Computed values

formula; space group; system; observed; theory; remark; result
ScAlO3; R-3c; -; -; MACE-MPA-0+D3(BJ) (machine-learned potential); -; E_f -3.43 eV/atom
B2 PdIn; -; -; -; r²SCAN; -; atomic volume 17.4 A^3/atom
As2S3; Pnma; -; As2S3 (P21/c): volume 23.38 Å³/atom (diffraction); rev-vdW-DF2; -; atomic volume 21.4 A^3/atom
CuIn5; Cmmm; in the AgIn5 lattice; -; r²SCAN; -; DOS within ~0.2 eV of E_F 0.420 states/eV per atom
VWO4; Pmn21; -; -; LDA; -; "DOS within ~0.4 eV of E_F 0.516 states/eV per atom; near-E_F spin polarization 21.17 %; largest single-site spin moment (m_max) 1.292 Bohr magnetons"
α-O; C2/m; started as C2/m; -; BEEF-vdW; -; atomic volume 18.3 A^3/atom
Ti3Ir3Ge2Si; P-62m; -; -; PET-OMat-S (machine-learned potential); -; "stiffness matrix element C44 75.91 GPa; ν (Hill average) 0.319; longitudinal sound velocity v_l (polycrystalline) 5.266 km s⁻¹; transverse elastic wave velocity in the polycrystal 2.715 km s⁻¹; Θ_D (elastic) 366.1 K"
Y2S2Se; R-3m; in the Bi2S2Se lattice; -; r2SCAN+D3(BJ); -; compression modulus 25 GPa
Pt2Ni3Al5; C2/m; +1.5% (001) biaxial strain; -; HSE; -; "DOS within ~0.2 eV of E_F 0.290 states/eV per atom; total energy per atom referenced to zero strain 6.005 meV per atom; average in-plane stress (σ_xx + σ_yy)/2 (tensile > 0) 4.632 GPa"
Lu2ScAlO6; C2/m; -; -; HSE; -; E_f -3.48 eV/atom
C6H6N2O4S; Cc; P = 3 GPa; -; GLLB-SC; -; calculated band gap 3.67 eV
CsTlRuCl6; F-43m; -; -; TM; doubtful: it includes the strain energy of another functional's geometry; E_f -1.15 eV/atom
GaAl2P3; Cc; -; -; DD-PBE0; -; calculated band gap 2.20 eV
Ba2OsP2; I4/mmm; P = 1 GPa; -; TM; -; atomic volume 29.1 A^3/atom
Rb2NaP; P63/mmc; -; -; BLYP+D3(BJ); -; lowest optical-branch frequency at the BZ center (negative for an imaginary mode) 54.61 cm-1
Al2TiO5; Pnnm; P = 10 GPa; -; HSE; -; calculated smallest direct gap 5.647 eV
Fe4Pd3Ni; I4/mmm; +1.6% (001) biaxial strain; -; GGA-PBEsol; -; strain perpendicular to the (001) plane -1.595 %
C6Br4O6Ru2; C2/m; -; -; PBE0; -; calculated band gap 4.29 eV
RhCo6Pd; P-6m2; -; -; r²SCAN; -; "volumetric mass density 9.926 g cm⁻³; average nearest-neighbor distance 2.478 Å; a-axis length 5.161 Å; c 4.083 Å; ⟨d⟩ from the Pd site to its 12 NNs 2.578 Å"
SrNb2O6; P-31m; -2.4% biaxial (0001) strain at constant perpendicular cell length; unstrained SrNb2O6 (P21/c): band gap 4.18 eV (powder, UV-vis diffuse reflectance absorption edge); HSE; -; calculated band gap 5.46 eV
HfZrV2N4; P3m1; -; -; r2SCAN+D3(BJ); -; "DOS within ~0.2 eV of E_F 0.387 states/eV per atom; near-E_F spin polarization 9.74 %; largest single-site spin moment (m_max) 1.504 Bohr magnetons"
Pd4Ag2ZnCd; P4/mmm; -; -; GGA-PBEsol; -; compression modulus 152 GPa
Au8In2Sb; C2/m; -; -; GGA-PBEsol; -; atomic volume 19.4 A^3/atom
Co3Ni3In2; R3m; -; -; BEEF-vdW; -; total magnetic moment per atom 0.65 μ_B/atom
B6AlPSb6; Imm2; -; -; GGA-PBEsol; -; E_f 0.26 eV/atom
HfSiC2; Pmm2; -; -; rev-vdW-DF2; -; atomic volume 12.4 A^3/atom
Be8CoIrAl2; P-4m2; uniaxial strain ∥ [100]: -1%; -; r²SCAN; -; "c 12.05 Å; volumetric mass density 5.779 g cm⁻³; average nearest-neighbor distance 2.223 Å; minimum first-shell coordination distance d_min of Al 2.453 Å; d_max from Al to its first coordination shell 2.641 Å; average transverse strain 0.127 %"
SrAuZn2Ga; I4mm; -; -; PET-OMat-S (machine-learned potential); -; E_f -0.45 eV/atom
C6H18AlCl3N2; Pnma; -; volume 10.38 Å³/atom (203 K, diffraction); PET-OMAD-S+D3(BJ) (machine-learned potential); -; atomic volume 9.4 A^3/atom
Fe5Ga2Si; I4/mmm; +0.75% (001) biaxial strain; -; GGA-PBEsol; -; "a-axis length 3.963 Å; c 11.21 Å; volumetric mass density 8.431 g cm⁻³; average nearest-neighbor distance 2.400 Å; minimum first-shell coordination distance d_min of Si 2.381 Å; d_max from Si to its first coordination shell 2.381 Å"
Ga4AlBP4Sb2; Cm; -; -; r2SCAN+SOC; -; hole effective mass (harmonic mean over directions) 0.194 mₑ
CoPd7; Fm-3m; in the CoFe7 lattice; -; SevenNet-0 (machine-learned potential); -; "longitudinal sound velocity v_l (polycrystalline) 5.256 km s⁻¹; transverse elastic wave velocity in the polycrystal 2.048 km s⁻¹; Θ_D (elastic) 305.4 K"